DFT results

SnGeO4 (space group Cmmm), (100) surface, 12.9 Å film by PBE+D3(BJ) => ionization potential (IP) 7.84 eV
sphalerite (ZnS), (110) face, 15.4 Å slab by PBE => ionization potential (IP) 6.07 eV [measured: ionisation energy 7.5 eV ((110) face, photoemission)]
CdZn2Te3 (space group P3m1, #156), (11-20) face, 6.7 Å slab by HSE06@PBE => ionization potential (IP) 5.77 eV
ordered Sn0.5Ge0.5Se0.25S1.75, 2D sheet by PBE+D3(BJ) (remark: doubtful) => ionization potential (IP) 6.41 eV
wurtzite InAs (space group P63mc), (11-20) surface, 4.4 Å film by PBE => ionization potential (IP) 5.29 eV [measured: InAs (F-43m): ionisation energy 5.3 eV (photoemission threshold)]
Sn4C3Ge (space group R3m, #160), (11-20) face, 7.5 Å slab by PBE => ionization potential (IP) 4.52 eV
alpha-SnS (space group Pnma, #62), (110) face, 5.7 Å slab by HSEsol => ionization potential (IP) 5.77 eV [measured: SnS (Pnma): ionisation energy 4.71 eV (single crystal, 300 K, XPS)]
Sn2GeSeTe2 (space group P3m1, #156), (11-20) face, 6.5 Å slab by HSEsol => ionization potential (IP) 5.09 eV
Si3H, 2D sheet by r2SCAN => ionization potential (IP) 4.96 eV
Bi2Se3 (space group Pnma), (010) surface, 4.1 Å film by PBEsol => ionization potential (IP) 5.64 eV
ordered HgSe0.5Te0.5 (space group Pmc21, #26), (110) face, 7.8 Å slab by LDA => ionization potential (IP) 5.27 eV
Mg3Zn2HgO6 (space group C2, #5), (100) face, 9.8 Å slab by PBE0+D4 => ionization potential (IP) 7.31 eV
ordered MgS0.2Se0.6Te0.2 (space group Imm2, #44), (100) face, 6.4 Å slab by TPSS => ionization potential (IP) 5.38 eV
B8 MgTe, (10-10) face, 11.0 Å slab by AM05 => ionization potential (IP) 5.58 eV
GaAl5N6 (space group P31m), (10-10) surface, 14.1 Å film by PBE => ionization potential (IP) 5.84 eV
wurtzite SiGe (space group P63mc), (10-10) surface, 6.8 Å film, hydrogen-capped by PBEsol => ionization potential (IP) 4.51 eV